DFT (r2SCAN) gives TaS in Cm an average DOS within approximately ±0.2 eV of the Fermi level of 0.175 states/eV per atom and a Fermi velocity averaged over the Fermi surface of 2.795 10⁵ m/s. DFT (r2SCAN) predicts that Na₂ScCl₅ in P4/mmm (remark: doubtful) has a m_h* (harmonic average over directions) of 1.425 mₑ. DFT (r2SCAN) predicts that GaAl₂N₃ in I4/mmm (ε_biax = +0.8% in the (001) plane) has a cell parameter a of 2.924 Å, a length of lattice vector c of 12.24 Å, a calculated density of 5.261 g cm⁻³, an average nearest-neighbor distance of 2.016 Å, a distance from gallium to the closest atom in its first coordination shell of 2.067 Å and a longest Ga bond length in the first coordination shell of 2.074 Å. BLYP predicts that Sr₂TiNbO₆ in I4/m (ε = +3% along [110], all other strain components zero) has an average DOS within approximately ±0.2 eV of the Fermi level of 0.231 states/eV per atom. hybrid DFT (HSE06) gives BaPtAu₄ in Cmmm (at 4 gigapascals) a calculated band gap E_g of 0.00 eV. PBEsol+DMFT gives BaSrCuO₂Se in I4/mmm (ε_biax = +0.5% in the (001) plane) a calculated band gap E_g of 0.00 eV. r²SCAN+D3(BJ) predicts that TiAs2S6 in R3 (+0.75% biaxial strain in the (0001) plane) has a calculated direct gap E_g,dir of 1.560 eV. When unstrained CdS (F-43m) is measured, the volume is 24.81 Å³/atom (diffraction). N12 predicts that NaCl-type CdS (-0.5% uniaxial deformation along [110]) has a cell volume per atom of 19.7 A^3/atom. DFT-PBEsol predicts that TbRu₂B₂ in I4/mmm (at the lattice parameters of TbFe₂B₂) has an average DOS within approximately ±0.2 eV of the Fermi level of 1.799 states/eV per atom, a spin polarization near the Fermi level of -58.80 % and a highest spin magnetic moment among all atomic sites of 6.003 μ_B. DFT (r2SCAN) gives NiCuTe in F4̄3m (at 15 gigapascals) (remark: without LO-TO splitting) a top zone-centre optical mode of 269 cm^-1. hybrid DFT (HSE06) gives Mg₂HfO₄ in C2/m a calculated band gap E_g of 5.55 eV. DFT-PBEsol gives Ca₃InO in Pm3̄m an E_f of -1.47 eV/atom. SOGGA predicts that BaAg₂Br₈ in I422 has a cell volume per atom of 30.6 A^3/atom. MACE-MPA-0 (machine-learned potential) gives AgCu2SbTe4 in I-42m (+0.75% biaxial strain in the (110) plane) a cell volume per atom of 30.7 A^3/atom. hybrid DFT (HSE06) predicts that Sn₂Ge₂SSe₃ in R3m (-1.5% uniaxial deformation along [112̄0]) has a cell volume per atom of 24.9 A^3/atom. hybrid DFT (HSE06) gives Cd₂Cu₂SiGe in P6̄m2 a compression modulus of 79 GPa. GFN1-xTB (tight binding) gives rocksalt PbSe ([110]–[001] shear strain: +4.5%) an E_strained − E_unstrained of 2.695 meV atom⁻¹ and a stress in shear of 0.734 GPa. DFT-PBEsol predicts that Ba₂AgCuTe₂F₂ in P4̄m2 (at 1 gigapascals) (remark: doubtful) has a ⟨ε_∞⟩ of 6.866 and a long-wavelength index of refraction (isotropic average) of 2.620. PET-OMat-S+D3(BJ) (machine-learned potential) gives Sr4Te2Br3Cl in Cm a cell volume per atom of 34.0 A^3/atom. DFT (r2SCAN) predicts that BaSi6N8O in Imm2 has a calculated direct gap E_g,dir of 4.902 eV. DFT (r2SCAN) predicts that Ti₃Ga in Pmmn has an E_f of -0.35 eV/atom. SevenNet-0 (machine-learned potential) gives Rb₂CaBrClI₂ in Immm a cell volume per atom of 41.4 A^3/atom. N12 predicts that TiRuAl₂ in Fm3̄m (at the lattice parameters of TiAgAl₂) has an average DOS within approximately ±0.2 eV of the Fermi level of 1.574 states/eV per atom, a Fermi velocity averaged over the Fermi surface of 1.842 10⁵ m/s and a highest spin magnetic moment among all atomic sites of 0.004 μ_B. DD-RSH-CAM predicts that BeCdZn2S4 in Cm has a calculated direct gap E_g,dir of 3.808 eV. hybrid DFT (HSE06) gives Cs2Au6Se3S in Cm (on the lattice of Fr2Au6Se3S) a calculated direct gap E_g,dir of 2.560 eV. DFT (LDA) gives HfGe in Pnma an average DOS within approximately ±0.4 eV of the Fermi level of 0.293 states/eV per atom. hybrid DFT (HSE06) predicts that Sr₂CN₂Cl₂ in C2/m has a calculated band gap E_g of 5.47 eV. DFT-PBEsol gives AcScTeO₆ in P312 (-2% uniaxial deformation along [0001]) (remark: without LO-TO splitting) a top zone-centre optical mode of 685 cm^-1. PBEsol+DMFT gives CrB-type NbB in Cmcm a largest long-lived d-shell local moment in the paramagnetic state of 0.000 μ_B, a maximum instantaneous local moment of a d shell of 1.683 μ_B and an effective mass enhancement of 1.067. DFT (r2SCAN) gives RbKLi₂S₂ in P4mm an E_f of -1.42 eV/atom. When unstrained CoPd3 (alloy, Fm-3m) is measured, the saturation moment per atom is 0.85 μB (magnetic induction). DFT (LDA) predicts that CoPd3 in P4/mmm (+2% biaxial strain in the (001) plane, other dimensions held) has a net magnetic moment μ of 0.71 μB per atom. vdW-DF-cx predicts that In3Ga3As4Bi2 in P3m1 has an E_f of -0.10 eV/atom.